crystal & symmetry & case & theory & remark & result & measured \\
\hline
lithium metagermanate (Li$_2$GeO$_3$) & Cmc2$_1$, #36 & (100) slab, 4.8 Å thick layer & HSE06@PBE & - & conduction band minimum below the vacuum level 1.93 eV & - \\
Ir$_2$PtAl$_4$ & C2/m, #12 & - & r2SCAN & doubtful: it includes the strain energy of another functional's geometry & Ir$_3$Al$_4$–Pt$_3$Al$_4$ mixing energy (C2/m endmembers as reference) -0.628 meV atom⁻¹ & - \\
MnBi2Te4 & R-3m & sheet, 2 layers & HSE06 & - & largest atomic spin magnetic moment 4.469 Bohr magnetons & - \\
PbSnBr$_4$ & C2/m, #12 & two-dimensional crystal, 1L & LDA & - & ionization potential (IP) 6.75 eV & - \\
SnSSe & C2/m, #12 & two-dimensional crystal, thickness of 2 layers & LDA & - & calculated band gap E$_g$ 0.75 eV & SnSSe (alloy, P-3m1): band gap = 1.59 eV (nanostructure, diffuse reflectance) \\
PtCuAl$_3$ & P3m1, #156 & - & PBE & - & bulk elastic modulus 124 GPa & - \\
MgZn$_2$S$_2$Se(11-20) & P3m1, #156 & 3.9 Å thick layer & PBE0@PBE & - & ionization potential (IP) 7.27 eV & - \\
Hf$_3$ZrS$_8$ & P2/m, #10 & two-dimensional crystal, 1L & PBE+D3(BJ) & - & calculated band gap E$_g$ 1.15 eV & - \\
β-silver telluride(010) & - & 8.8 Å thick layer & PBEsol & - & average nearest-neighbour interatomic distance 2.724 Å; film thickness measured between the outermost atomic centers 7.930 Å; shortest interatomic contact 2.691 Å & - \\
Sn2S3Se & R-3m & - & PBEsol & - & lattice parameter a 7.475 Å; unit-cell edge length c 17.85 Å & - \\
Cs2SnBr2I4 & Imm2 & (110) surface, 13.2 Å film & PBEsol & - & conduction band minimum below the vacuum level 5.15 eV & - \\
BaSrZr$_2$O$_6$ & R3m, #160 & - & PBE+U & - & calculated band gap E$_g$ 3.30 eV & - \\